Task: estimate the r²SCAN result for Co$_2$FeAl [I4/mmm].
Answer: volume 11.3 Å3/atom

Q: What does HSE give for CuPtBiS$_3$ [P2$_1$2$_1$2$_1$]?
A: The formation energy from the elements is -0.47 eV atom⁻¹.

Task: estimate the r2SCAN+D3(BJ)-ATM result for an aluminum-for-magnesium substitution in MgV$_2$O$_4$ [I4$_1$/amd] (on 1 of 4 sublattice sites) (remark: not the ground state).
Answer: density of electronic states g(E) within roughly 0.4 eV on either side of the Fermi level 0.386 states/eV per atom, spin polarization P close to the Fermi level 99.84 %, total spin moment per cell 17 μB and largest local magnetic moment (spin contribution) 1.732 μB

Task: estimate the MACE-MPA-0+D3(BJ) (machine-learned potential) result for RbBaHgBi [F$\bar{4}$3m].
Answer: B$_0$ 26 GPa

Task: estimate the r²SCAN result for the (001) surface of Na3ScF6 [P21/c] (8.1 Å film).
Answer: surface formation energy 0.48 J/m^2

Q: What does r2SCAN+rVV10 give for a neutral Y-on-Al antisite (12-fold site) in YMn2Al5 [I4/mmm] (32-atom cell, from the pure elements) (remark: doubtful: it includes the strain energy of another functional's geometry)?
A: The formation energy E$_f$ is 1.27 eV.

Task: estimate the r2SCAN+SOC result for a neutral Zr-on-Hf antisite (5-fold site) in a sheet of Hf4ZrS8Te2 (30-atom cell, from the pure elements) (remark: doubtful: it includes the strain energy of another functional's geometry).
Answer: formation energy E$_f$ -0.04 eV

Q: What does r2SCAN+SOC give for LaAgIn$_5$ [P4/mmm]?
A: The density of electronic states g(E) within roughly 0.4 eV on either side of the Fermi level is 0.423 states/eV per atom.

Q: What does GGA-PBEsol give for a (11$\bar{2}$0)-oriented surface of Ba$_2$RhNi [R3m] (t$_{film}$ = 6.4 Å)?
A: The vacuum work function is 2.50 eV.

Q: What does GGA-PBEsol give for a neutral missing nitrogen atom in MgScNO [P4/mmm] (32-atom cell, chemical potentials of the pure elements)?
A: The formation energy E$_f$ is 4.19 eV.

Task: estimate the r²SCAN result for Pb substituting for Ru in RuSn2 [I4/mcm] (1 in 8).
Answer: density of electronic states g(E) within roughly 0.4 eV on either side of the Fermi level 0.448 states/eV per atom

Task: estimate the vdW-DF-cx result for a tungsten-for-germanium substitution in ilmenite-type MgGeO$_3$ (on 1 of 8 sublattice sites).
Answer: total spin moment per cell 2 μB and largest local magnetic moment (spin contribution) 1.365 μB

Q: What does HSE give for V substituting for Zr in ZrGeO4 [I41/a] (1 in 8)?
A: The computed largest spacing between adjacent energy levels near the Fermi level is 3.182 eV, the computed HOMO-LUMO energy gap ΔE$_{HL}$ is 3.182 eV, the total spin moment per cell is 1 μB and the largest local magnetic moment (spin contribution) is 0.967 μB.

Task: estimate the r²SCAN result for a (11$\bar{2}$0)-oriented surface of BaIrAlO$_6$ [P312] (t$_{film}$ = 7.6 Å).
Answer: surface formation energy 0.75 J/m^2

Task: estimate the r²SCAN result for a (1 1 0)-oriented surface of MnP-type PdSi (t$_{film}$ = 7.3 Å).
Answer: vacuum work function 4.67 eV

Q: What does PET-OMat-S+D3(BJ) (machine-learned potential) give for neutral interstitial hydrogen in InGa$_4$N$_5$ [Imm2] (30-atom cell, chemical potentials of the pure elements)?
A: The formation energy E$_f$ is 1.27 eV.

Task: estimate the r²SCAN result for the (001) surface of NbRu6Al5 [Immm] (12.7 Å film).
Answer: density of electronic states g(E) within roughly 0.2 eV on either side of the Fermi level 0.742 states/eV per atom

Q: What does MACE-MPA-0 (machine-learned potential) give for the (311) surface of γ′-Ni3Al [Pm-3m] (6.4 Å film)?
A: The surface formation energy is 2.56 J/m^2.

Task: estimate the SevenNet-l3i5 (machine-learned potential) result for Zr$_4$In$_2$N [I4$_1$/amd].
Answer: volume 19.6 Å3/atom

Q: What does TASK give for a silver-for-magnesium substitution in MgPt$_2$Al [I4/mmm] (on 1 of 8 sublattice sites)?
A: The density of electronic states g(E) within roughly 0.4 eV on either side of the Fermi level is 0.229 states/eV per atom.

Task: estimate the r2SCAN+D3(BJ) result for a (10$\bar{1}$1)-oriented surface of MgHfO$_3$ [R$\bar{3}$] (t$_{film}$ = 13.1 Å).
Answer: ionisation energy 6.52 eV

Task: estimate the GGA-PBEsol result for Sc5SbTe4 [I4/m].
Answer: elastic constant C$_{33}$ 171.2 GPa, elastic constant C$_{44}$ 17.87 GPa, VRH Poisson's ratio 0.298, polycrystalline longitudinal sound velocity 4.433 km s⁻¹, v$_t$ (polycrystal) 2.379 km s⁻¹ and Debye temperature Θ$_D$ from the average sound velocity 272.5 K

Q: What does LDA give for a neutral Pd vacancy in CaPd2Ag4 [I4/mmm] (28-atom cell, from the pure elements) (remark: doubtful: it includes the strain energy of another functional's geometry)?
A: The formation energy E$_f$ is 1.99 eV.

Task: estimate the r2SCAN+SOC result for the (100) surface of TaRh2Zn [I4/mmm] (8.1 Å film).
Answer: density of electronic states g(E) within roughly 0.2 eV on either side of the Fermi level 0.718 states/eV per atom

Task: estimate the mBEEF result for a phosphorus-for-tellurium substitution in NiTe [R3m] (on 1 of 15 sublattice sites) (remark: doubtful: it includes the strain energy of another functional's geometry).
Answer: substitutional energy 0.35 eV

Task: estimate the r2SCAN+D4 result for the (100) surface of InAl5As6 [C2] (6.1 Å film).
Answer: surface formation energy 0.98 J/m^2

Measurements on MgCr2O4 (Fd-3m) find a band gap of 3.1 eV (nanostructure).
Q: What does r²SCAN give for MgCr2O4 [Cmcm] (remark: not the ground state)?
A: The computed largest spacing between adjacent energy levels near the Fermi level is 1.519 eV and the computed HOMO-LUMO energy gap ΔE$_{HL}$ is 1.519 eV.

Q: What does HSE give for Au2In3Sb [P-4m2]?
A: The elastic constant C$_{33}$ is 94.66 GPa, the elastic constant C$_{44}$ is 16.36 GPa and the VRH Poisson's ratio is 0.383.

Task: estimate the r2SCAN+SOC result for a neutral iridium self-interstitial in IrGe$_4$ [C2/c] (iridium-rich, 30 atoms/cell) (remark: doubtful: the cells may differ in a second way, such as a distortion that only some of them made, so their differences needn't come from the stated change).
Answer: formation energy E$_f$ -0.12 eV

Q: What does GGA-PBEsol give for an antimony-for-bismuth substitution (8-fold site) in CuHf$_2$Bi$_3$ [P$\bar{4}$m2] (on 1 of 12 sublattice sites)?
A: The substitutional energy is -0.66 eV.

Q: What does GGA-PBEsol give for a neutral missing oxygen atom (site 3 of 3) in La$_6$CO$_5$ [C2/m] (36-atom cell, chemical potentials of the pure elements)?
A: The formation energy E$_f$ is 6.53 eV.

Q: What does PET-MAD-S 1.6 (machine-learned potential) give for a (0 1 0)-oriented surface of In$_5$N$_2$AsSb$_2$ [Cm] (t$_{film}$ = 4.0 Å)?
A: The surface formation energy is 0.37 J/m^2.